First-principles data

MgZnO2 [P-4m2], neutral magnesium-on-zinc antisite defect (Mg_Zn), 32 atoms/cell
functional: DFT (PBEsol)
computed widest band gap in the vicinity of the Fermi level: 1.819 eV
computed electronic gap between occupied and empty levels: 1.819 eV
measured: Mg0.5Zn0.5O (alloy): band gap 4.5 eV (film, metastable solid solution)

Al2PAs [Pca2_1], neutral phosphorus-site vacancy (V_P), 32 atoms/cell
functional: DFT-LDA
computed widest band gap in the vicinity of the Fermi level: 0.336 eV
computed electronic gap between occupied and empty levels: 0.000 eV

B1 YN, magnesium-for-yttrium substitution (Mg_Y), 1/16 substitution
functional: DFT (PBEsol)
computed widest band gap in the vicinity of the Fermi level: 0.324 eV
computed electronic gap between occupied and empty levels: 0.000 eV
measured: undoped YN (Fm-3m): band gap 1.5 eV

kesterite Cu2ZnSnSe4 [I-4], phosphorus-for-tin substitution (P_Sn), 1/4 substitution
functional: HSE06 hybrid DFT
computed widest band gap in the vicinity of the Fermi level: 0.218 eV
computed electronic gap between occupied and empty levels: 0.000 eV
measured: undoped Cu2ZnSnSe4 (kesterite, I-4): band gap 1.05 eV (direct, at zone centre, diffuse reflectance and transmission)

SiGe [Imm2], bismuth-for-germanium substitution (Bi_Ge) (next to 4 Si), 1/16 substitution
functional: r2SCAN meta-GGA
computed widest band gap in the vicinity of the Fermi level: 0.246 eV
computed electronic gap between occupied and empty levels: 0.000 eV
measured: Si0.5Ge0.5 (alloy, amorphous): optical gap 1.43 eV (film, hydrogenated a-Si,Ge:H, about 50 at.% Ge, magnetron sputtered, Tauc plot)

Mg2Cd5STe6 [Cm], bromine-for-tellurium substitution (Br_Te) (site 5 of 6), 1/12 substitution
functional: HSE06 hybrid DFT
computed widest band gap in the vicinity of the Fermi level: 1.408 eV
computed electronic gap between occupied and empty levels: 0.000 eV

InGaZnO4 [R3m], neutral interstitial sulfur atom (S_i), 28 atoms/cell
functional: RS-DDH
computed widest band gap in the vicinity of the Fermi level: 2.701 eV
computed electronic gap between occupied and empty levels: 2.701 eV
measured: undoped InGaZnO4 (R-3m): band gap 3.27 eV (powder, optical gap)

SnGe5Te6 [Pm], neutral germanium-site vacancy (V_Ge) (site 1 of 3), 24 atoms/cell
functional: HSE06 hybrid DFT
computed widest band gap in the vicinity of the Fermi level: 0.665 eV
computed electronic gap between occupied and empty levels: 0.000 eV

Pb5SSe3Te [Cm]
functional: GW (G0W0 from r2SCAN)
remark: doubtful: the cells may differ in a second way, such as a distortion that only some of them made, so their differences needn't come from the stated change
computed widest band gap in the vicinity of the Fermi level: 0.908 eV
computed electronic gap between occupied and empty levels: 0.908 eV

Pb2SeTe [C2/m]
functional: DFT-LDA
computed widest band gap in the vicinity of the Fermi level: 0.534 eV
computed electronic gap between occupied and empty levels: 0.534 eV
measured: PbSe0.5Te0.5 (alloy, Fm-3m): band gap 0.3 eV (300 K, optical gap)

MgCd7Se6Te2 [C2], arsenic-for-selenium substitution (As_Se) (site 2 of 3), 1/18 substitution
functional: HSE06 hybrid DFT
computed widest band gap in the vicinity of the Fermi level: 1.430 eV
computed electronic gap between occupied and empty levels: 0.000 eV

Al4TiGeO10 [Amm2], Si substituting for Al (site 2 of 2), 12.5% Si
functional: HSE06 hybrid DFT
computed widest band gap in the vicinity of the Fermi level: 3.674 eV
computed electronic gap between occupied and empty levels: 1.233 eV
cell spin magnetic moment: 1 Bohr magnetons
largest on-site spin moment: 0.849 Bohr magnetons

SC16 GaAs [Pa-3], molybdenum-for-gallium substitution (Mo_Ga), 1/16 substitution
functional: r2SCANh
remark: doubtful: the moment doesn't fit the electron count, so bands are partly filled on this k-mesh
computed widest band gap in the vicinity of the Fermi level: 0.492 eV
computed electronic gap between occupied and empty levels: 0.000 eV
cell spin magnetic moment: 2 Bohr magnetons
largest on-site spin moment: 1.965 Bohr magnetons
measured: undoped GaAs (phase not stated): band gap 1.5 eV (onset of fitted square-root DOS curve after zero-loss subtraction, EELS)

InAl3PAs3 [Pmm2], magnesium-for-indium substitution (Mg_In), 1/4 substitution
functional: HSE06 hybrid DFT
remark: doubtful: the moment doesn't fit the electron count, so bands are partly filled on this k-mesh
computed widest band gap in the vicinity of the Fermi level: 1.520 eV
computed electronic gap between occupied and empty levels: 0.000 eV
cell spin magnetic moment: 0.750 Bohr magnetons
largest on-site spin moment: 0.133 Bohr magnetons

Sc5AgS8 [I-4m2], selenium-for-sulfur substitution (Se_S) (next to 4 Sc), 1/16 substitution
functional: HSE06 hybrid DFT
computed widest band gap in the vicinity of the Fermi level: 2.442 eV
computed electronic gap between occupied and empty levels: 2.442 eV

Ga7P6Sb [R3m]
functional: HISS
computed widest band gap in the vicinity of the Fermi level: 0.894 eV
computed electronic gap between occupied and empty levels: 0.894 eV

Mg3Zn5S5Se3 [P3m1], tellurium-for-selenium substitution (Te_Se) (site 3 of 3), 1/12 substitution
functional: HSE06 hybrid DFT
computed widest band gap in the vicinity of the Fermi level: 2.328 eV
computed electronic gap between occupied and empty levels: 2.328 eV

Ga6AlP4As3 [Imm2], zinc-for-gallium substitution (Zn_Ga) (site 6 of 6), 1/12 substitution
functional: HSE06 hybrid DFT
computed widest band gap in the vicinity of the Fermi level: 1.822 eV
computed electronic gap between occupied and empty levels: 0.000 eV

Ca2VN3 [Cmc2_1], phosphorus-for-nitrogen substitution (P_N) (4-fold site), 1/18 substitution
functional: HSE06 hybrid DFT
computed widest band gap in the vicinity of the Fermi level: 2.867 eV
computed electronic gap between occupied and empty levels: 2.867 eV

CdHg4As2I4 [P21], neutral As-on-Hg antisite (site 3 of 4), 44-atom cell
functional: DFT (PBEsol)
computed widest band gap in the vicinity of the Fermi level: 0.810 eV
computed electronic gap between occupied and empty levels: 0.000 eV

AlSb, germanium-for-aluminum substitution (Ge_Al), 1/27 substitution
functional: DD-r2SCANH
remark: doubtful: the k-mesh, or the interpolation on it, may be too coarse
computed widest band gap in the vicinity of the Fermi level: 0.462 eV
cell spin magnetic moment: 1 Bohr magnetons
largest on-site spin moment: 0.128 Bohr magnetons
measured: undoped AlSb (F-43m): band gap 1.63 eV (300 K, bulk)

InGa5As6 [P-4m2]
functional: HSE06 hybrid DFT
computed widest band gap in the vicinity of the Fermi level: 1.028 eV
computed electronic gap between occupied and empty levels: 1.028 eV

Fe2ZrO5 [Cmcm]
functional: DD-r2SCANH
computed widest band gap in the vicinity of the Fermi level: 2.882 eV
computed electronic gap between occupied and empty levels: 2.882 eV
largest on-site spin moment: 4.064 Bohr magnetons

HfPtS2Se2 [P3m1], neutral interstitial lithium atom (Li_i), 24 atoms/cell
functional: DFT-LDA
computed widest band gap in the vicinity of the Fermi level: 0.612 eV
computed electronic gap between occupied and empty levels: 0.000 eV